DFT results

When CuCo₃SnSe₅ (P4̄m2, #115) is calculated with r2SCAN, the mean atomic volume is 23.0 A^3/atom.
We ran r²SCAN+U on Fe3AlO6 (R32) and found that its mean atomic volume is 9.7 A^3/atom.
When Mn₅Ni₈Cu₃Ga₄ (I4mm, #107) is calculated with PBE, the mean atomic volume is 12.2 A^3/atom.
Measurements on BaFeO3 (R3m) find a volume of 13.08 Å³/atom (293 K, diffraction). When cubic BaFeO₃ (Pm3̄m, #221) is calculated with r2SCAN, the mean atomic volume is 12.2 A^3/atom.
Experimentally, ZrOs (Pm-3m) has a volume of 17.37 Å³/atom (diffraction). We ran r2SCAN on CsCl-type ZrOs and found that its mean atomic volume is 17.5 A^3/atom.
We ran r2SCAN on half-Heusler MnPdTe and found that its mean atomic volume is 21.0 A^3/atom.
Experimentally, HoSF (P4/nmm) has a volume of 16.11 Å³/atom (diffraction). We ran r2SCAN on α-HoSF and found that its mean atomic volume is 15.9 A^3/atom.
When Lu3Zn2P3O2 (P3m1) is calculated with r2SCAN, the mean atomic volume is 17.0 A^3/atom.
When CuNi₃O₄ (Pm3̄m, #221) is calculated with r2SCAN, the mean atomic volume is 9.1 A^3/atom.
When Sr₃NiO₄ (Pm3̄m, #221) is calculated with r2SCAN, the mean atomic volume is 15.4 A^3/atom.
We ran r2SCAN on HfTiOs₂P₂ (P6̄2m, #189) and found that its mean atomic volume is 14.4 A^3/atom.
In the lab, LiF (Fm-3m) shows a volume of 8.17 Å³/atom (diffraction). When LiF (R3̄m, #166) is calculated with r2SCAN, the mean atomic volume is 8.0 A^3/atom.
We ran r2SCAN on LaCoMnO₆ (P312, #149) and found that its mean atomic volume is 11.9 A^3/atom.
In the lab, Li2CO3 (C2/c) shows a volume of 9.74 Å³/atom (diffraction). When zabuyelite (Li2CO3) (C2/c) is calculated with r2SCAN, the mean atomic volume is 9.6 A^3/atom.
When CsMnCl₄ (P4/mmm, #123) is calculated with r²SCAN+U+rVV10, the mean atomic volume is 29.6 A^3/atom.
When ThOs3P2 (P6/mmm) is calculated with r2SCAN, the mean atomic volume is 16.2 A^3/atom.
In experiments on YSeF (Pnma), the volume is 21.28 Å³/atom (diffraction). We ran r2SCAN on YSeF (P4/nmm) and found that its mean atomic volume is 17.7 A^3/atom.
When Hf₂BP (P6₃/mmc, #194) is calculated with r2SCAN, the mean atomic volume is 16.1 A^3/atom.
Experimentally, MnSe (F-43m) has a volume of 24.64 Å³/atom (diffraction). When zinc-blende MnSe (F4̄3m, #216) is calculated with r2SCAN, the mean atomic volume is 24.9 A^3/atom.
In experiments on BaLa2ZnO5 (I4/mcm), the volume is 15.37 Å³/atom (diffraction). We ran r2SCAN on BaLa₂ZnO₅ (I4/mcm, #140) and found that its mean atomic volume is 15.3 A^3/atom.
When NaMn₂AlO₄ (I4̄2m, #121) is calculated with r2SCAN, the mean atomic volume is 12.5 A^3/atom.
As measured, MnTa2O6 (Pbcn) has a volume of 11.71 Å³/atom (diffraction). When tapiolite-(Mn) (MnTa₂O₆) is calculated with r2SCAN, the mean atomic volume is 11.8 A^3/atom.
When LiSrFeAs₂ (P3m1, #156) is calculated with r2SCAN, the mean atomic volume is 22.2 A^3/atom.
In the lab, BaCaAlF7 (P2/c) shows a volume of 13.59 Å³/atom (293 K, diffraction). We ran r2SCAN on BaCaAlF₇ (P4̄2₁m, #113) and found that its mean atomic volume is 14.9 A^3/atom.